First-principles data

formula & symmetry & case & expt. & method & remark & volume per atom [A^3/atom] \\
\hline
MoCoTeO$_6$ & #18 & - & volume = 12.94 Å³/atom (150 K, diffraction) & r²SCAN+U+rVV10 & - & 12.8 \\
Co$_4$B$_6$O$_{13}$ & #217 & - & volume = 9.11 Å³/atom (diffraction) & r²SCAN+U & - & 9.1 \\
YNb0.25Ta0.75O4 & C2/c & random alloy & - & r2SCAN & - & 12.3 \\
MoWSe$_4$ & #187 & - & - & r²SCAN+rVV10 & - & 20.7 \\
YAt$_3$ & #12 & - & - & r²SCAN+rVV10 & - & 45.4 \\
BaFe$_2$IrO$_8$ & #2 & - & - & r2SCAN & - & 12.8 \\
Ta$_4$BaO$_6$ & #123 & - & - & r2SCAN & - & 13.0 \\
Sn$_{0.381}$Ti$_{0.619}$O$_2$ & #136 & randomly mixed alloy & - & r2SCAN & - & 11.1 \\
SrSbF$_5$ & #57 & - & volume = 15.55 Å³/atom (diffraction) & r2SCAN & - & 15.5 \\
Ga1.5As0.5O3 & C2/m & random alloy & - & r2SCAN & The cell didn't keep the structure that is given, since its atoms moved up to 1.1 Å from their sites, so its values are those of a distorted form & 11.4 \\
perovskite yttrium scandate & - & - & - & r2SCAN & - & 12.2 \\
GaV$_2$C MAX phase & - & - & - & r2SCAN & - & 11.8 \\